First-principles data

Fe2PtPd (Pmm2) (no spin) was studied in r2SCAN meta-GGA, where its density of states within about 0.4 eV of the Fermi level equals 1.782 states/eV per atom.

MnCu$_{3}$N (P4/mmm) was studied in DFT (PBEsol) (remark: not the ground state), where its density equals 7.808 g/cm³, its mean distance to the nearest neighbour equals 2.061 Å, its lattice constant a equals 3.807 Å, its lattice constant c equals 3.810 Å and its mean distance from the Cu site to its first shell of neighbours equals 2.495 Å.

Experiment gives LaOBiS2 (P4/nmm) a band gap of 1.0 eV (tetragonal layered, CeOBiS2 type, powder, diffuse reflectance). Within HSE06 hybrid DFT, LaOBiS2 (P4/nmm) is found to have a computed smallest direct gap of 1.315 eV.

NbMo3S8 (Imm2) (-0.5% biaxial strain in the (001) plane) was studied in PBE+D3(BJ) (remark: doubtful), where its density of states within about 0.4 eV of the Fermi level equals 0.240 states/eV per atom.

Within DFT (PBEsol), Ni$_{2}$AlO$_{4}$ (Fd-3m) is found to have a largest spin moment on one atom of 1.173 μB.

When Ni2In3 (P-3m1) at ambient pressure is measured, the volume is 17.65 Å³/atom (diffraction). Ni2In3 (P-3m1) (at 8 GPa) was studied in DFT (PBE), where its volume equals 17.2 Å³ per atom.

Experiment gives unstrained Al (Fm-3m) a density of 2.7 g/cm³ (cast). Within DFT (PBE), Al (under biaxial strain of -2.4% in the (110) plane) is found to have a density of 2.769 g/cm³, a mean distance to the nearest neighbour of 2.787 Å, a shortest distance from Al to its first shell of neighbours of 2.787 Å, a longest distance from Al to its first shell of neighbours of 2.947 Å and a strain normal to the (110) plane of 3.203 %.

MoSTe (R3m) was studied in rev-vdW-DF2, where its computed smallest direct gap equals 1.317 eV.

Within SevenNet-0 (machine-learned potential), Ta$_{2}$GeSi$_{3}$ (Amm2) is found to have a shear modulus (Hill average) of 33.03 GPa and a Young's modulus (Hill average) of 92.85 GPa.

CuPt-ordered Ga2PAs (R3m) (+1% uniaxial strain along [11-20]) was studied in DFT (PBE) (remark: without LO-TO splitting), where its highest zone-center phonon frequency equals 337 cm⁻¹.

As measured, TiO2 (anatase, I41/amd) has a hole mass of 0.8 m_e. TiO$_{2}$ (P4$_{2}$/nmc) was studied in PBEsol+U (remark: doubtful), where its hole mass (harmonic mean over directions) equals 1.230 m_e.

Within PET-OMat-S (machine-learned potential), GeSi$_{5}$C$_{6}$ (P31m) (under biaxial strain of -0.5% in the (10-10) plane) is found to have a volume of 10.7 Å³ per atom.

Fe$_{2}$Co$_{3}$Ni$_{3}$ (P-4m2) (under biaxial strain of +1% in the (001) plane) was studied in DFT-LDA, where its net magnetic moment equals 1.43 μB per atom.

In4GaAl2As7 (R3m) was studied in MACE-MPA-0 (machine-learned potential), where its bulk modulus equals 56 GPa.

HfZr3Si8 (C222) was studied in PET-MAD-S 1.6 (machine-learned potential), where its bulk modulus equals 122 GPa.

Within r2SCAN meta-GGA, SnSi$_{3}$ (R3m) is found to have a lowest optical phonon at the zone centre (negative if imaginary) of 83.23 cm⁻¹.

CuH (P63mc) was studied in DFT (PBEsol), where its shear modulus (Hill average) equals 34.60 GPa, its Young's modulus (Hill average) equals 95.16 GPa, its elastic constant C44 equals 37.28 GPa, its Poisson's ratio (Hill average) equals 0.375 and its longitudinal speed of sound in a polycrystal equals 4.991 km/s.

A sheet of GeSb$_{2}$Se$_{2}$Te$_{2}$ was studied in DFT (PBE) (remark: doubtful), where its electron affinity equals 4.96 eV.

Within TPSS, Cs$_{2}$NaCoF$_{6}$ (Fm-3m) is found to have a net magnetic moment of 0.40 μB per atom.

W$_{6}$ZnSiSe$_{6}$ (P-6) (uniaxial [0001] strain of +1.5%) was studied in PET-MAD-S 1.6 (machine-learned potential), where its volume equals 19.2 Å³ per atom.

Within PBE0, AlBNAs (P-6m2) (same cell size and shape as AlBNP) is found to have a computed band gap of 1.51 eV.

cubic WO$_{3}$ (uniaxial [111] strain of -1.2%) was studied in r2SCAN meta-GGA, where its lowest optical phonon at the zone centre (negative if imaginary) equals -276.6 cm⁻¹.

LiRh$_{2}$As (Fm-3m) (external pressure of 3 GPa) was studied in DFT (PBEsol), where its computed band gap equals 0.00 eV.

Within MACE-MPA-0+D3(BJ) (machine-learned potential), HfZr$_{3}$O$_{8}$ (P1) (remark: without LO-TO splitting) is found to have a highest zone-center phonon frequency of 708 cm⁻¹.